## Ti6ZnAs2 in P-62m, (10-10) surface, 17.8 Å film
HSE12s results
workfunction: 3.7 eV

## monoclinic In5AlAs6 in Pm, As(i)⁰, 24-atom supercell, referenced to the pure elements
r2SCAN+SOC results
remark: doubtful: it includes the strain energy of another functional's geometry
formation energy E_f: 3.0 eV

## Ca2Pt3CuGa4 in P-4m2
r2SCAN+D3(BJ) results
average DOS within approximately ±0.4 eV of the Fermi level: 0.456 states/eV per atom

## rhombohedral Hf2ZrN2 in R3m, C(N) (site 1 of 2), 1 in every 14 substituted
DFT-PBEsol results
average DOS within approximately ±0.4 eV of the Fermi level: 0.606 states/eV per atom

## tetragonal ordered Pt3Si0.75Ge0.25 in P-42m
DFT-HSE06 results
remark: doubtful: the cell and its end members may not have kept one structure
alloy formation enthalpy from the I4/mcm parent compounds Pt3Ge and Pt3Si: 2.547 meV per atom

## Nb3Rh7 in C2/m
DFT-HSE06 results
computed bandgap energy: 0.0 eV

## cubic Zn3N2 in Ia-3
DFT-HSE06 results
computed largest eigenvalue gap in the neighborhood of the Fermi level: 0.890 eV
computed occupied-unoccupied gap: 0.890 eV
experimental value: Zn3N2 (cubic anti-bixbyite, Ia-3): optical gap 1.31 eV (film, optical transmittance and reflectance)

## TiWB2 in Pmc21, neutral Ti-on-W antisite, 32-atom cell, from the pure elements
r2SCAN+SOC results
formation energy E_f: -0.7 eV

## tetragonal TiNbV in P4/nmm
HSE12s results
average DOS within approximately ±0.2 eV of the Fermi level: 1.084 states/eV per atom

## tetragonal ordered FeGa0.2Al0.8 in P4/mmm
DFT-PBEsol results
average DOS within approximately ±0.2 eV of the Fermi level: 1.067 states/eV per atom
degree of spin polarisation around E_F: -72.27 %
maximum spin magnetic moment on a single atom: 0.806 Bohr magnetons

## tetragonal La2Rh3GaSi4 in P-4m2, Vac(Si)⁰ (site 1 of 3), supercell size: 30 atoms
DFT-PBEsol results
average DOS within approximately ±0.4 eV of the Fermi level: 0.553 states/eV per atom

## hexagonal Ti3Cr2Si3 in P6_3/mcm, H(i)⁰, supercell size: 32 atoms
DFT-r2SCAN results
maximum atomic displacement in the host lattice: 0.013 angstrom